Calculated properties

Calculations on hafnium titanate (HfTiO4) (I-4m2, #119) (-1% uniaxial strain along [001]) with GGA-PBEsol yield an a-axis length of 3.890 angstrom, a length of lattice vector c of 9.925 angstrom, a crystallographic density D_x of 6.421 g/cm3, a mean nearest-neighbour (NN) spacing of 1.975 angstrom, a min. Hf–1NN distance of 2.013 angstrom and a maximum first-shell Hf–neighbour separation r_max of 2.125 angstrom. Experiment gives unstrained HfTiO4 (Pbcn) a density of 7.21 g/cm³. With GLLB-SC, we obtain for Mg3CdS4 (P-43m, #215) a m_e* of 0.28 m_e. With GGA-PBE, we obtain for Co3Ni4Ag (P2/m, #10) a computed band gap of 0.00 eV. With GGA-PBEsol, we obtain for MnFe4B2P (I4/mcm, #140) (-3% biaxial strain in the (100) plane) a V/N of 9.0 A^3/atom. Calculations on HfZr3O8 (C222, #21) with r²SCAN yield a m_e* of 0.67 m_e. Calculations on Ir3CuAl12 (Pmm2) (at 2.5 GPa) with r²SCAN yield an a-axis length of 4.360 angstrom, a b-axis lattice constant of 7.656 angstrom, a length of lattice vector c of 7.171 angstrom, a crystallographic density D_x of 6.687 g/cm3, a mean nearest-neighbour (NN) spacing of 2.472 angstrom and a min. Cu–1NN distance of 2.389 angstrom. Calculations on InGaN2 (R3m, #160) (-3.6% biaxial strain in the (0001) plane, other dimensions held) with PET-MAD-S 1.6 (machine-learned potential) yield a strain energy of 44.24 meV atom⁻¹ and a mean in-plane normal stress in the tension-positive convention of -15.82 GPa. With PBE+U, we obtain for Gd3CoNi (C2/m, #12) a magnetic moment per atom of 4.44 Bohr magnetons per atom. Measurements on Gd3CoNi (C2/m) find a net moment of 4.42 μB/atom (in a field of 70 kOe, at 5 K, by magnetisation measurements, on a polycrystal).